DFT results

We ran DFT-r2SCAN on a (112̄0)-oriented surface of BiSF (space group P6₃mc) (slab thickness = 4.0 Å) and found that its electron affinity is 3.20 eV.
When a neutral O self-interstitial in ScNiNO (space group Pmmm) (supercell size: 32 atoms) is calculated with r²SCAN+rVV10, the net spin moment of the cell is 0.000 μB and the largest spin moment on one atom is 1.524 μB.
When substitutional W on the In site in chalcopyrite copper indium telluride (W doping level: 25%) is calculated with DFT-PBEsol (remark: doubtful: the moment doesn't fit the electron count, so bands are partly filled on this k-mesh), the calculated gap between filled and empty levels is 0.000 eV.
We ran DFT-r2SCAN on a (001)-oriented surface of AuAsTe (space group C2/m) (slab thickness = 6.6 Å) and found that its electron affinity is 4.38 eV.
We ran PET-MAD-S 1.6 (machine-learned potential) on a (100)-oriented surface of ZrTaN₃ (space group Pnma) (slab thickness = 8.6 Å) and found that its surface energy is 1.24 J/m².
When substitutional Si on the Sn site in chalcopyrite zinc tin arsenide (1/8 substitution) is calculated with HISS, the calculated widest gap near the Fermi level is 1.301 eV and the calculated gap between filled and empty levels is 1.301 eV. Measurements on undoped ZnSnAs2 (I-42d) find a band gap of 0.75 eV.
When the (010) surface of Cu2GeS2Se (space group Imm2) (11.2 Å film) is calculated with DFT-r2SCAN, the electron affinity is 4.53 eV.
When the (100) surface of CaRh2Ge2 (space group I4/mmm) (8.2 Å film) is calculated with r²SCAN+rVV10, the surface energy is 1.75 J/m².
When substitutional Li on the Mg site in Mg₂MnO₃ (space group C2/m) (1/8 substitution) is calculated with AM05 (remark: doubtful: it includes the strain energy of another functional's geometry), the substitution energy is 0.86 eV.
When a (101̄0)-oriented surface of La₃Ir₂PtSn₃ (space group P6̄2m) (slab thickness = 6.5 Å) is calculated with HSE12s, the density of states within about 0.2 eV of the Fermi level is 0.501 states/eV per atom.
We ran PET-MAD-S 1.6 (machine-learned potential) on a neutral Sn antisite on the Se site in a sheet of Pd₅SnSe₂ (32-atom supercell, elemental reference states) and found that its formation energy is 0.48 eV.
We ran PET-OMat-S (machine-learned potential) on SrCaMg₂Ag₄ (space group Pmm2) and found that its formation energy is -0.26 eV per atom.
When Zn₁₁CdS₂Se₁₀ (space group R3) (long dopant–dopant distance) is calculated with HISS (remark: doubtful: it includes the strain energy of another functional's geometry), the interaction energy of the pair (negative for attraction) is 0.049 eV.
When a (110)-oriented surface of Fe₄PtNi (space group Pmmm) (slab thickness = 4.2 Å) is calculated with DFT-r2SCAN (remark: doubtful), the calculated band gap is 0.00 eV.
When Y₃AgAl₃Ge₂ (space group P6̄2m) is calculated with BEEF-vdW, the density of states within about 0.2 eV of the Fermi level is 0.443 states/eV per atom.
When Rh₂CoSe₆ (space group C2/m) is calculated with PBEsol+DMFT, the largest lasting moment of a d shell in the paramagnet is 0.283 μB, the largest instantaneous moment of a d shell is 1.411 μB and the mass enhancement of the quasiparticles is 1.311.
When La₂IrPd (space group Fm3̄m) is calculated with PET-OMAD-S (machine-learned potential), the volume is 22.8 Å³ per atom.
When a (010)-oriented surface of Cu₂InSeS₂ (space group Cc) (slab thickness = 5.8 Å) is calculated with DFT-HSE06, the density of states within about 0.2 eV of the Fermi level is 0.441 states/eV per atom.
We ran DFT-HSE06 on a (101)-oriented slab of TaCu (~10 Å thick ({221} of the parent cubic lattice)) and found that its work function is 4.52 eV.
When Sn substituting for In in CoNi2InSb (space group P-6m2) (1 in 6) is calculated with DFT-HSE06 (remark: doubtful), the net spin moment of the cell is 13.94 μB.
We ran DFT-HSE06 on Re substituting for Sc in YScO3 (space group Pnma) (1 in 8) and found that its calculated widest gap near the Fermi level is 2.213 eV, its calculated gap between filled and empty levels is 1.820 eV and its net spin moment of the cell is 2 μB. Experiment gives YScO3 (phase not stated) a band gap of 5.8 eV (film, co-sputtered on Ge).
We ran PET-OMat-S (machine-learned potential) on substitutional Ni on the Cr site in CrPt₅ (space group Amm2) (1/6 substitution) and found that its substitution energy is 0.65 eV.
We ran MACE-MPA-0 (machine-learned potential) on a (110)-oriented surface of MgZrZn₂ (space group P4/mmm) (slab thickness = 10.9 Å) and found that its surface energy is 1.12 J/m².
We ran OFR2 on Ti4RuPd (space group P4/mmm) and found that its density of states within about 0.2 eV of the Fermi level is 0.694 states/eV per atom.
When a (101̄0)-oriented surface of MgTiN₂ (space group R3̄m) (slab thickness = 6.1 Å) is calculated with DFT-r2SCAN, the work function is 4.26 eV.
When FeCoNi₄ (space group Pmm2) is calculated with MEAM (force field), the shear modulus (Hill average) is 86.88 GPa, the Young's modulus (Hill average) is 226.3 GPa, the Poisson's ratio (Hill average) is 0.302, the longitudinal speed of sound in a polycrystal is 5.949 km/s, the transverse speed of sound in a polycrystal is 3.168 km/s and the elastic Debye temperature is 471.3 K.
We ran r²SCAN+rVV10 on the (11-20) surface of CsScS2 (space group P63/mmc) (5.7 Å film) and found that its ionization energy is 4.07 eV.
When a neutral Ga vacancy in Al3GaSb3As (space group R3m) (32-atom cell, from the pure elements) is calculated with SevenNet-0 (machine-learned potential), the formation energy is 1.23 eV.
We ran r²SCAN+rVV10 on a (111)-oriented surface of Ir₆Al₂B (space group Fm3̄m) (slab thickness = 18.1 Å) and found that its density of states within about 0.2 eV of the Fermi level is 0.581 states/eV per atom.
When the (11-20) surface of PtPd2Ni4 (space group R3m) (6.6 Å film) is calculated with DFT-r2SCAN, the surface energy is 2.01 J/m².
We ran DFT-HSE06 on ScZr₂Zn₃ (space group P4/mmm) and found that its calculated band gap is 0.00 eV.
We ran HISS on Nb3Mo5 (space group Im-3m) and found that its density of states within about 0.4 eV of the Fermi level is 0.480 states/eV per atom.